rhombohedral LaCuO3: theory against experiment

Volume. Experiment gives 11.54 Å³/atom (diffraction). Calculations give 11.13 Å³/atom with DFT-LDA, 12.46 Å³/atom with vdW-DF, 11.3 Å³/atom with DFT (PBEsol), 10.94 Å³/atom with LDA+U, 11.82 Å³/atom with DFT (PBE), 11.07 Å³/atom with HSEsol, 11.36 Å³/atom with r2SCAN+rVV10, 11.33 Å³/atom with AM05, 11.54 Å³/atom with r2SCAN+U, 11.79 Å³/atom with SevenNet-l3i5 (machine-learned potential), 11.77 Å³/atom with SevenNet-0 (machine-learned potential), 11.42 Å³/atom with HSE06 hybrid DFT, 11.36 Å³/atom with PET-MAD-S 1.6 (machine-learned potential) and 11.48 Å³/atom with r2SCAN meta-GGA.

Lattice constant c. Measurements give 13.217 Å (diffraction) and 13.217 Å (trigonal). Calculations give 13.04 Å with DFT (PBEsol) and 13.17 Å with r2SCAN meta-GGA.

Lattice constant a. In the lab it is 5.499 Å (diffraction). Calculations give 5.488 Å with r2SCAN meta-GGA and 5.474 Å with DFT (PBEsol).